compound & symmetry & system & observed & method & remark & result \\
\hline
AuMnSb & P4/nmm, No. 129 & - & AuMnSb (F-43m): ordered moment 4.2 μB (for Mn) & AM05 & not the ground state & mean density of states in a window of roughly ±0.2 eV centred on E_F 0.675 states/eV per atom; spin polarization near the Fermi level -1.34 %; maximum site-projected spin moment 3.119 Bohr magnetons \\
D03 Fe3Ge & - & - & Fe3Ge (Pm-3m): ordered moment 2.2 μB (for Fe, by magnetisation measurements) & PBEsol+SOC & - & mean density of states in a window of roughly ±0.2 eV centred on E_F 0.873 states/eV per atom; maximum site-projected spin moment 2.539 Bohr magnetons; maximum on-site orbital magnetic moment (absolute value) 0.050 Bohr magnetons \\
Cu3PtNi2 & P3m1, No. 156 & - & - & HSE06 & - & mean density of states in a window of roughly ±0.2 eV centred on E_F 0.253 states/eV per atom; spin polarization near the Fermi level -6.73 %; maximum site-projected spin moment 1.111 Bohr magnetons \\
IrCuGaAl & Cmme, No. 67 & - & - & HSE12s+SOC & - & mean density of states in a window of roughly ±0.2 eV centred on E_F 0.063 states/eV per atom \\
W2NiAl3 & R-3m, No. 166 & lattice fixed to that of Ta2NiAl3 & - & HSE06 & - & mean density of states in a window of roughly ±0.2 eV centred on E_F 0.306 states/eV per atom \\
cubic Laves phase ZrNi2 & - & - & - & TM & - & mean density of states in a window of roughly ±0.2 eV centred on E_F 1.013 states/eV per atom \\
Nb2Cr3Co & R-3m & - & - & r2SCAN & - & mean density of states in a window of roughly ±0.2 eV centred on E_F 1.513 states/eV per atom; G_VRH 67.39 GPa; VRH-averaged elastic modulus E 185.0 GPa; elastic tensor component C11 338.2 GPa; elastic tensor component C12 218.9 GPa; elastic tensor component C13 168.7 GPa \\
HfTi3N4 & Pmm2, No. 25 & - & - & rSCAN & - & mean density of states in a window of roughly ±0.2 eV centred on E_F 0.333 states/eV per atom \\
Hf3ZrC2N2 & P4mm, No. 99 & lattice fixed to that of Hf3TiC2N2 & - & WC & - & mean density of states in a window of roughly ±0.2 eV centred on E_F 0.195 states/eV per atom \\
W3N2 & R-3m, No. 166 & - & - & PBEsol & - & mean density of states in a window of roughly ±0.2 eV centred on E_F 0.489 states/eV per atom \\
Ag2CuSn & P4/mmm, No. 123 & - & - & HSE06 & - & mean density of states in a window of roughly ±0.2 eV centred on E_F 0.268 states/eV per atom; mean Fermi velocity ⟨v_F⟩ 12.25 10⁵ m/s \\
GeTe & R-3m, No. 166 & - & - & rVV10 & - & mean density of states in a window of roughly ±0.2 eV centred on E_F 0.057 states/eV per atom \\
IrRh2 & Immm & - & - & r2SCAN & - & mean density of states in a window of roughly ±0.2 eV centred on E_F 1.073 states/eV per atom; mean Fermi velocity ⟨v_F⟩ 5.129 10⁵ m/s; Drude plasma energy ħω_p averaged over directions 8.446 eV; directionally averaged resistivity–mean free path product 4.419 10⁻¹⁶ Ω m² \\
Ba3PdAs4 & Immm, No. 71 & - & - & BEEF-vdW & - & mean density of states in a window of roughly ±0.2 eV centred on E_F 0.325 states/eV per atom \\
Hf2CO & I4_1/amd, No. 141 & - & - & LAK & - & mean density of states in a window of roughly ±0.2 eV centred on E_F 0.290 states/eV per atom \\
Ti3TaC & Pm-3m, No. 221 & - & - & PBEsol & - & mean density of states in a window of roughly ±0.2 eV centred on E_F 0.969 states/eV per atom \\
AgAuSn & I4mm & - & - & OFR2 & doubtful: the k-mesh, or the interpolation on it, may be too coarse & mean density of states in a window of roughly ±0.2 eV centred on E_F 0.314 states/eV per atom; mean Fermi velocity ⟨v_F⟩ 9.734 10⁵ m/s \\
SrPdAs & P6_3/mmc, No. 194 & - & - & LDA & - & mean density of states in a window of roughly ±0.2 eV centred on E_F 0.743 states/eV per atom \\
ScRu3B2 & P6/mmm & on the lattice of LuRu3B2 & - & GAM & - & mean density of states in a window of roughly ±0.2 eV centred on E_F 0.672 states/eV per atom \\
NbPd2Al3 & P4/mmm, No. 123 & - & - & HSE06 & - & mean density of states in a window of roughly ±0.2 eV centred on E_F 0.243 states/eV per atom \\
Zr3Sb & Pmmn, No. 59 & - & - & PBEsol & - & mean density of states in a window of roughly ±0.2 eV centred on E_F 0.956 states/eV per atom \\
VNb & Cmmm & - & - & r2SCAN & - & mean density of states in a window of roughly ±0.2 eV centred on E_F 1.480 states/eV per atom; mean Fermi velocity ⟨v_F⟩ 4.222 10⁵ m/s; Drude plasma energy ħω_p averaged over directions 7.495 eV; directionally averaged resistivity–mean free path product 4.456 10⁻¹⁶ Ω m² \\
Sc2Y & I4/mmm, No. 139 & - & - & LDA & - & mean density of states in a window of roughly ±0.2 eV centred on E_F 1.590 states/eV per atom; mean Fermi velocity ⟨v_F⟩ 2.788 10⁵ m/s \\
Zr3Ti3Sn2Si & P-62m, No. 189 & - & - & mBEEF & - & mean density of states in a window of roughly ±0.2 eV centred on E_F 0.526 states/eV per atom \\
Ti5NbC3 & P31m, No. 157 & - & - & HSE06 & - & mean density of states in a window of roughly ±0.2 eV centred on E_F 0.537 states/eV per atom \\
Ti4Ru3Al & Pmmm, No. 47 & - & - & r2SCAN+D3(BJ)-ATM+SOC & - & mean density of states in a window of roughly ±0.2 eV centred on E_F 0.428 states/eV per atom \\
LaCuAu2 & I4/mmm & - & - & PBEsol & - & mean density of states in a window of roughly ±0.2 eV centred on E_F 0.408 states/eV per atom; mean Fermi velocity ⟨v_F⟩ 6.803 10⁵ m/s \\
MnFe2Ge3 & Cmmm & - & - & HSE06 & - & mean density of states in a window of roughly ±0.2 eV centred on E_F 0.304 states/eV per atom; spin polarization near the Fermi level 0.96 %; maximum site-projected spin moment 3.698 Bohr magnetons \\
La2Cu & I4/mcm, No. 140 & - & - & PBEsol & - & mean density of states in a window of roughly ±0.2 eV centred on E_F 1.226 states/eV per atom; G_VRH 5.18 GPa; VRH-averaged elastic modulus E 14.89 GPa; elastic tensor component C11 59.79 GPa; elastic tensor component C12 55.25 GPa; elastic tensor component C13 33.37 GPa \\
CrMo3Ru2 & R-3m, No. 166 & +2.4% biaxial (11-20) strain at constant perpendicular cell length & - & HSE06 & doubtful & mean density of states in a window of roughly ±0.2 eV centred on E_F 0.552 states/eV per atom \\
Sr3InO & Pm-3m, No. 221 & +2% biaxial strain parallel to (001) & - & HSE03 & - & mean density of states in a window of roughly ±0.2 eV centred on E_F 0.678 states/eV per atom; E(ε) − E(0) 1.839 meV/atom; direction-averaged in-plane stress σ_ip (positive for tension) 0.506 GPa \\
SmOsGe3 & I4mm & on the lattice of LaOsGe3 & - & r2SCAN & - & mean density of states in a window of roughly ±0.2 eV centred on E_F 0.843 states/eV per atom; spin polarization near the Fermi level 53.77 %; maximum site-projected spin moment 5.286 Bohr magnetons \\